DFT results

At the DFT-PBE level, Sr₂ZrVO₆ (strontium zirconium vanadium oxide) in P4/mmm (ε_biax = +4.5% in the (001) plane) shows a lattice strain perpendicular to the (001) planes of -2.305 %.
At the SevenNet-0+D3(BJ) (machine-learned potential) level, TiSnS4 in P-3m1 (remark: without LO-TO splitting) shows a maximum zone-center phonon frequency (no LO-TO splitting) of 337 cm^-1.
According to PET-OMAD-S (machine-learned potential), In2PAs in P-4m2 (+3.6% shear strain between [110] and [001]) has a min. optical phonon freq. at Γ (imag. as negative) of 57.01 cm^-1.
According to PET-OMat-S (machine-learned potential), TiTaMoAl9 in Fmm2 has a polycrystalline shear modulus in the Voigt-Reuss-Hill approximation of 90.02 GPa, a Young's modulus (Voigt–Reuss–Hill average) of 217.8 GPa, a polycrystalline Poisson's ratio ν (Hill average) of 0.210, a vL (polycrystal) of 6.979 km/s, a speed of sound (shear waves, polycrystal) of 4.229 km/s and a ΘD (elastic) of 556.8 K.
At the Stillinger-Weber (force field) level, Cd2ZnS2Se in P3m1 shows a volume per atom of 24 Å^3/atom.
According to DFT-PBEsol, MnNi₂Zn intermetallic in Pmmm has a near-Fermi-level density of states (DOS, window half-width ≈ 0.2 eV) of 0.418 states/eV per atom, an average vF of 4.686 10⁵ m/s, a spin polarization near the Fermi level of 6.57 % and a maximum spin magnetic moment on a single atom of 3.559 μB.
According to LDA+U, brookite (titanium(IV) oxide) has a calculated Eg of 2.7 eV. In experiments on it, the band gap is 3.0 eV (brookite).
According to DFT-HSE06, GeSi₂C₃ in P3m1 (in the SnSi₂C₃ lattice) has a calculated minimum direct band gap of 4.184 eV.
At the DFT-PBEsol level, Pd₂Pt₄GeSi₂ in Immm (+1.5% [010] uniaxial strain) shows a volume per atom of 16 Å^3/atom.
According to TPSS, rock-salt aluminium antimonide in Fm3̄m has a near-Fermi-level density of states (DOS, window half-width ≈ 0.2 eV) of 0.568 states/eV per atom, an average vF of 8.825 10⁵ m/s and an energy difference ΔE with respect to the zincblende phase of 184.8 meV atom⁻¹.
At the DFT-PBEsol level, Hf3Co3Ge2Si in P-62m shows a volume per atom of 14 Å^3/atom.
At the DFT-PBEsol level, Ga₃In₂Sb₅ (gallium indium antimonide) in R3m (remark: doubtful) shows a near-Fermi-level density of states (DOS, window half-width ≈ 0.2 eV) of 0.028 states/eV per atom.
At the DFT-PBEsol level, Ni9Al2Ge in P4/mmm shows a formation enthalpy of -0.4 eV/atom.
According to DFT-PBEsol, Rb₂Ni₃S₄ (rubidium nickel sulfide) in Fmmm (remark: without LO-TO splitting) has a maximum zone-center phonon frequency (no LO-TO splitting) of 378 cm^-1.
At the rev-vdW-DF2 level, barium yttrium niobate (Ba₂YNbO₆) in Fm3̄m (ε_biax = +1% in the (111) plane) shows a volume per atom of 16 Å^3/atom. Measurements on unstrained Ba2YNbO6 (Fm-3m) find a volume of 14.99 Å³/atom (diffraction).
At the DFT (LDA) level, SnSb₂O₆ in R3 (R3 atomic arrangement with 80% mixed pairs) (remark: doubtful: it includes the strain energy of another functional's geometry) shows a total energy minus that of the R3 configuration in which 50% of pairs are unlike of 0.006 meV atom⁻¹.
At the DFT-PBE level, a 2D sheet of In₃GaS₄ (indium gallium sulfide) (remark: doubtful) shows a VBM depth below vacuum of 6.4 eV.
According to DFT-PBE, PdNiGe₂ (palladium nickel germanide) in Pmn2₁ (+2% [010] uniaxial strain) has a volume per atom of 15 Å^3/atom.
At the MACE-MPA-0 (machine-learned potential) level, Sr₂HfTiO₆ (strontium hafnium titanium oxide) in C2/m (remark: without LO-TO splitting) shows a maximum zone-center phonon frequency (no LO-TO splitting) of 793 cm^-1.
At the DFT-PBEsol level, indium gallium zinc oxide (InGaZnO₄) in R3m (-1.5% [0001] uniaxial strain) shows an energy relative to the unstrained structure of 1.555 meV atom⁻¹ and an applied uniaxial stress (σ > 0 for tension) of -2.657 GPa.
According to PBE0, Mg₃Zn₃Al₄N₈ (magnesium zinc aluminum nitride) in C2 has a calculated minimum direct band gap of 4.221 eV.
At the SevenNet-l3i5+D3(BJ) (machine-learned potential) level, Cs₂CdZnO₃ (cesium cadmium zinc oxide) in Pc shows a formation enthalpy of -1.2 eV/atom.
At the DFT-PBE level, Sn4Ge3Si3 in Imm2 (-1.5% uniaxial strain along [001]) shows an energy relative to the unstrained structure of 1.291 meV atom⁻¹ and an applied uniaxial stress (σ > 0 for tension) of -0.969 GPa.
At the DFT-PBEsol level, CoPt₂NiGe₄ (cobalt platinum nickel germanide) in Pm (-1.6% [100] uniaxial strain) shows a calculated Eg of 0.0 eV.
According to DFT-PBEsol, SiO2 in P6422 (-1.6% biaxial strain in the (0001) plane) (remark: doubtful) has a harmonic mean of the directional hole effective masses of 2.217 mₑ.
According to DFT-PBEsol, WMoO6 in P21/m (-1.5% biaxial strain in the (001) plane, other dimensions held) has an energy relative to the unstrained structure of 7.536 meV atom⁻¹ and a mean biaxial stress (tension positive) of -5.554 GPa.
At the revPBE level, WMn₂Sn intermetallic in Fm3̄m shows a calculated Eg of 0.0 eV.
According to Stillinger-Weber (force field), Hg₅Se₂Te₃ in I4̄m2 has a volume per atom of 31 Å^3/atom.
At the SCAN level, Ta₅VN₃ (tantalum vanadium nitride) in Cm (remark: doubtful: it includes the strain energy of another functional's geometry) shows a formation enthalpy of -1.0 eV/atom.
At the GW (G0W0@PBE) level, magnesium germanium nitride (MgGeN₂) in R3m shows a calculated minimum direct band gap of 1.597 eV. In experiments on MgGeN2 (Pna21), the band gap is 4.28 eV (film, optical transmittance).
According to PBE+D4, RbCdF3 in Pm-3m (on the lattice of CsCdF3) (remark: doubtful) has a harmonic mean of the directional hole effective masses of 1.021 mₑ.
According to DFT-PBEsol, SrCaMg₄ intermetallic in P6₃mc (ε_biax = -1.5% in the (0001) plane) has a near-Fermi-level density of states (DOS, window half-width ≈ 0.4 eV) of 0.753 states/eV per atom, an energy relative to the unstrained structure of 2.642 meV atom⁻¹ and a mean biaxial stress (tension positive) of -0.905 GPa.